First-principles data

B2CrV in Amm2, tungsten at the vanadium position (W_V), 1-in-7 replacement | DFT-r2SCAN | DOS within ~0.4 eV of EF: 0.508 states/eV per atom
orthorhombic AgAlO2, tantalum at the aluminum position (TaAl), 1-in-8 replacement | r²SCAN+rVV10 | calculated width of the largest electronic gap close to EF: 1.046 eV | calculated highest occupied to lowest unoccupied eigenvalue gap: 1.046 eV [experiment: undoped AgAlO2 (Pna21): band gap = 2.83 eV]
Ag2SeTe2 in P-1, sulfur at the tellurium position (STe), 1-in-14 replacement | DFT-PBEsol | a-axis length: 4.124 Å | b-axis lattice constant: 4.125 Å | lattice parameter c: 8.797 Å | average nearest-neighbor distance at the 4-coordinate dopant site: 2.561 Å | change in average atomic volume: -1.170 %
CdIn4O8Zn in R3m, neutral zinc vacancy defect (VZn), 56 atoms/cell | DD-r²SCANH | calculated width of the largest electronic gap close to EF: 1.809 eV | calculated highest occupied to lowest unoccupied eigenvalue gap: 0.119 eV | cell spin magnetic moment: 2 Bohr magnetons | largest local magnetic moment (spin contribution): 0.160 Bohr magnetons
Hf2Ge in I4/mcm, (101) surface, 6.1 Å film | DFT-r2SCAN | DOS within ~0.2 eV of EF: 0.831 states/eV per atom
BrCs2N3 in P4/mbm, (1 0 0) facet, film 9.4 angstroms in thickness | DFT-HSE06 | CBM depth below vacuum: 0.90 eV
CoSi2TiZr in F222 | N12 | average volume per atom: 14.9 A^3/atom
Nb3SeTe7W in Cm | rVV10 | DOS within ~0.4 eV of EF: 0.656 states/eV per atom
VSn2TaTe5Se3 in Pm | r²SCAN+D3(BJ) | DOS within ~0.4 eV of EF: 0.445 states/eV per atom
KNaO6Ta2 in Fm-3m, lithium at the sodium position (LiNa), 1-in-4 replacement | MACE-MPA-0+D3(BJ) (machine-learned potential) | energy of substitution: 0.15 eV
Au3Mg5 in I4/mcm, (1 0 1) facet, film 11.9 angstroms in thickness | r²SCAN+SOC | DOS within ~0.2 eV of EF: 0.332 states/eV per atom
Sr2MgRhO6 in I4/m | DFT-PBEsol (remark: not the ground state) | DOS within ~0.2 eV of EF: 0.531 states/eV per atom | spin polarization around the Fermi energy: 9.15 % | largest local magnetic moment (spin contribution): 0.913 Bohr magnetons